Computed values

cubic ZnCoRhTa (F-43m), +1.2% equibiaxial strain in (110) by TM → magnetic moment 0.25 μB/atom
tetragonal NiPdPt<sub>2</sub>Co<sub>2</sub> (P4mm) by r2SCAN → magnetic moment 1.00 μB/atom
Ir2CoPdSi2 (P3m1), -3% biaxial strain in the (0001) plane by vdW-DF-C09 → magnetic moment 0.13 μB/atom
monoclinic CoSr<sub>2</sub>N<sub>2</sub>O<sub>8</sub> (C2/m), at 2 GPa by HLE16 → magnetic moment 0.23 μB/atom
monoclinic FeNi<sub>2</sub> (P2/m) by PBEsol → magnetic moment 1.28 μB/atom [lab value: FeNi2 (alloy, Fm-3m): saturation moment per atom = 1.444 μB (2 K, SQUID)]
Fe2Mn (C2/m), +3% uniaxial strain along [010], other dimensions held by HSE03 → magnetic moment 0.00 μB/atom
Heusler Ni<sub>2</sub>MnSb by LDA → magnetic moment 0.94 μB/atom [lab value: saturation moment per atom = 0.8175 μB (low-temperature magnetization)]
trigonal Gd<sub>2</sub>S<sub>2</sub>Te (P-3m1), cell parameters taken from Ac<sub>2</sub>S<sub>2</sub>Te by HSE06 → magnetic moment 2.80 μB/atom